Calculated properties

r²SCAN predicts that Co1 Ni7 (space group Cmmm) (remark: doubtful: the run may have ended in a false, metastable or unconverged electronic or spin state) has an energy of formation of 0.0 eV per atom. evGW@r²SCAN gives In2Al3As2Sb3 (space group R3m) (-4.5% biaxial strain in the (0001) plane, other dimensions held) a calculated band gap of 1.6 eV. PBEsol gives C3 N6 Sn2 Zn1 (space group C2/m) (external pressure of 16 GPa) a volume of 11 Å³ per atom. r²SCAN gives Co2PtNiAlSi (space group I212121) (-0.5% biaxial strain in the (100) plane) a longest distance from Al to its first shell of neighbours of 2.437 Å and a strain normal to the (100) plane of 0.491 %. r²SCAN+rVV10+SOC gives C49 HfSi2 (space group Cmcm) ((010) plane strained biaxially by +1.5%) a volume of 16 Å³ per atom. When unstrained HfSi2 (Cmcm) is measured, the volume is 16.23 Å³/atom (diffraction). r²SCAN+D3(BJ) predicts that Sc2B2O4SeS (space group Cm) (remark: doubtful) has a hole mass (harmonic mean over directions) of 0.808 m_e. WC gives ordered CuIn0.5Al0.5S0.5Se1.5 (space group P1) a mean electron mass of 0.07 electron masses. r²SCAN gives Na3 P2 Sb1 Sr3 (space group P-62m) a hole mass (harmonic mean over directions) of 0.432 m_e. r²SCAN gives O7 Si2 Sr1 Ti1 (space group Cmcm) (+1.5% [001] uniaxial strain, lateral dimensions fixed) a lowest optical phonon at the zone centre (negative if imaginary) of 71.97 cm⁻¹, a mean electronic relative permittivity of 3.071 and a long-wavelength refractive index (mean over directions) of 1.752. PET-MAD-S 1.6 (machine-learned potential) predicts that ordered In0.6Ga0.4As0.2P0.8 (space group R3m) has an energy of formation of -0.4 eV per atom. HSE06 predicts that tetragonal SrMoO4 ((100) plane strained biaxially by +1.5%) has a calculated smallest direct gap of 5.205 eV. HSE06 predicts that Al4PAsSb2 (space group R3m) (+3.6% shear strain between [1-100] and [11-20]) has a calculated smallest direct gap of 1.044 eV, an energy relative to the unstrained cell of 4.270 meV/atom and a shear stress of 1.498 GPa. r²SCAN gives Cs2Au2Se3S (space group Amm2) a hole mass (harmonic mean over directions) of 1.093 m_e. PBEsol gives Pd1 Sb1 Se1 (space group Pmn21) a longitudinal speed of sound in a polycrystal of 4.216 km/s, a transverse speed of sound in a polycrystal of 1.931 km/s and an elastic Debye temperature of 231.8 K. r²SCAN gives Ca1 O2 (space group Pa-3) a static permittivity of 10. r²SCAN gives CsKSbF6 (space group P3m1) an energy of formation of -2.7 eV per atom. PBEsol gives MoMn2O6 (space group P-31m) a density of states within about 0.2 eV of the Fermi level of 0.451 states/eV per atom, a spin polarisation near the Fermi level of -59.75 % and a largest spin moment on one atom of 2.041 μB. PBEsol predicts that KLu2FeO6 (space group R-3) has a largest spin moment on one atom of 2.264 μB. PBEsol gives ordered Cd0.75Mg0.25S0.5Te0.5 (space group R3m) a lowest optical phonon at the zone centre (negative if imaginary) of 24.63 cm⁻¹. MS0 gives ScLiO2 (space group P63/mmc) a calculated smallest direct gap of 4.410 eV. r²SCAN predicts that MnPtCoNi5 (space group P4/mmm) has a net moment of 1.2 μB per atom. BLYP gives MgWS4 (space group P2/c) (-4.5% biaxial strain in the (100) plane) an energy relative to the unstrained cell of 29.10 meV/atom and a mean in-plane stress, positive in tension of -4.804 GPa. rVV10 gives Al4Se3S3 (space group Cm) (remark: doubtful) a mean electron mass of 0.41 electron masses. r²SCAN gives Pd1 Ta4 (space group Fmmm) a volume of 17 Å³ per atom.